DFT results

crystal & symmetry & case & method & remark & result & measured \\
\hline
Ga5P4As & Cm & neutral P vacancy (site 4 of 4), 30-atom cell & PBEsol+D3 & - & calculated largest Eg near the Fermi energy 0.603 eV; calculated ε(lowest unoccupied) − ε(highest occupied) 0.000 eV & undoped GaP0.8As0.2 (alloy, F-43m): band gap = 2.06 eV (polycrystal, indirect, photovoltaic and luminescence) \\
coesite (silica) & - & - & r²SCAN & - & calculated largest Eg near the Fermi energy 6.518 eV; calculated ε(lowest unoccupied) − ε(highest occupied) 6.518 eV & SiO2 (quartz, P3121): band gap = 9.0 eV (approximate) \\
K4ZnP2 & R-3m & V_P[0], under +1% of biaxial strain in the (0001) plane, 28-atom cell & PBE0 & doubtful & calculated largest Eg near the Fermi energy 1.258 eV; net μ_spin per cell 1 μB & - \\
Mo4SSe7 & Pm & Se_Mo[0] (site 1 of 4), 24-atom cell & PBE+D3(BJ) & - & calculated largest Eg near the Fermi energy 0.455 eV; calculated ε(lowest unoccupied) − ε(highest occupied) 0.000 eV & - \\
NaBH8O7 & P-1 & V_O[0] (site 5 of 7), 34-atom cell & HSE06@PBE & - & calculated largest Eg near the Fermi energy 6.338 eV; calculated ε(lowest unoccupied) − ε(highest occupied) 6.338 eV & - \\
TlAlPAs & P3m1 & - & HSE & - & calculated largest Eg near the Fermi energy 0.290 eV; calculated ε(lowest unoccupied) − ε(highest occupied) 0.290 eV & - \\
Ga2AlP3 & P3m1 & V_P[0] (site 4 of 6), 36-atom cell & HSE03 & - & calculated largest Eg near the Fermi energy 0.860 eV; calculated ε(lowest unoccupied) − ε(highest occupied) 0.000 eV; max. atomic spin moment ms 0.129 μB & - \\
Cd4Se3S & P-43m & Al_Cd, 1 in 16 & GGA-PBEsol & - & calculated largest Eg near the Fermi energy 0.601 eV; calculated ε(lowest unoccupied) − ε(highest occupied) 0.000 eV & - \\
LiPSe2 & Cc & I_Se (2-fold site), under +2.4% of biaxial strain in the (100) plane (on the ordered crystal's own axes), 1 in 16 & HSE03 & - & calculated largest Eg near the Fermi energy 0.438 eV; calculated ε(lowest unoccupied) − ε(highest occupied) 0.000 eV & - \\
K5NaSb2O8 & P2 & N_O (site 2 of 4), 6.25% N & PW91 & doubtful & calculated largest Eg near the Fermi energy 0.860 eV & - \\
SnSiO4 & Pc & Sb_Si, 1 in 4 & RPBE & - & calculated largest Eg near the Fermi energy 2.300 eV; calculated ε(lowest unoccupied) − ε(highest occupied) 0.000 eV & - \\
Sc3Al2N5 & C2/m & Al_Sc[0] (site 1 of 2), 30-atom cell & HSE03 & - & calculated largest Eg near the Fermi energy 1.568 eV; calculated ε(lowest unoccupied) − ε(highest occupied) 1.568 eV & - \\
LiGe2N3 & Cmc21 & neutral N vacancy (3-fold site), 36-atom cell & HSE & - & calculated largest Eg near the Fermi energy 1.357 eV; calculated ε(lowest unoccupied) − ε(highest occupied) 1.074 eV; net μ_spin per cell 1 μB; max. atomic spin moment ms 0.116 μB & undoped LiGe2N3 (Cmc21): band gap = 4.16 eV \\
Sb4SeS5 & P1 & - & DFT-LDA & - & calculated largest Eg near the Fermi energy 0.243 eV; calculated ε(lowest unoccupied) − ε(highest occupied) 0.243 eV & - \\
Cs4PCl & Pmc21 & - & PBE0 & - & calculated largest Eg near the Fermi energy 1.229 eV; calculated ε(lowest unoccupied) − ε(highest occupied) 1.229 eV & - \\
Li2NbBiO6 & R3 & - & revTPSS & - & calculated largest Eg near the Fermi energy 2.047 eV; calculated ε(lowest unoccupied) − ε(highest occupied) 1.702 eV & - \\